TaCo3 intermetallic in R-3m (under uniaxial strain of +4.5% in the [0001] direction) was studied in DFT (PBE), where its V/N equals 12.3 Å^3/atom. When unstrained TaCo3 (R-3m) is measured, the volume is 12.21 Å³/atom (diffraction).

Ni3PtSiGe3 in Pm was studied in DFT (PBE), where its V/N equals 14.3 Å^3/atom.

Within DFT (PBE), Fe5Ni3Pt2 intermetallic in R-3m is found to have a V/N of 12.8 Å^3/atom.

Ag2Cu3Al3 intermetallic in C2/m was studied in r2SCAN meta-GGA, where its V/N equals 14.2 Å^3/atom.

Ba2AlNbO6 (barium aluminum niobium oxide) in Fm-3m was studied in MACE-MPA-0 (machine-learned potential), where its V/N equals 13.1 Å^3/atom.

RbIn3Se2 (rubidium indium selenide) in P6/mmm was studied in DFT (PBEsol) (remark: doubtful), where its V/N equals 28.1 Å^3/atom.

Cd6Se5Te in R3 (under uniaxial strain of +3% in the [0001] direction) was studied in DFT (PBEsol), where its V/N equals 29.5 Å^3/atom.

GaAl2P2As in P3m1 (under uniaxial strain of -1% in the [11-20] direction) was studied in GFN1-xTB (tight binding), where its V/N equals 21.8 Å^3/atom.

Within DFT-LDA, BaGd intermetallic in Pm-3m is found to have a V/N of 38.6 Å^3/atom.

Within DFT (PBE), Ba2FeNbO6 (barium iron niobium oxide) in P4/mmm ((001)-plane biaxial strain: +1.5%) (remark: not the ground state) is found to have a V/N of 14.0 Å^3/atom.

Cu3GaN (copper gallium nitride) in Pm-3m was studied in SevenNet-0 (machine-learned potential), where its V/N equals 12.1 Å^3/atom.

AuNiO2 (gold nickel oxide) in P-4m2 (under uniaxial strain of +3.6% in the [110] direction) was studied in PET-OMat-S (machine-learned potential), where its V/N equals 13.0 Å^3/atom.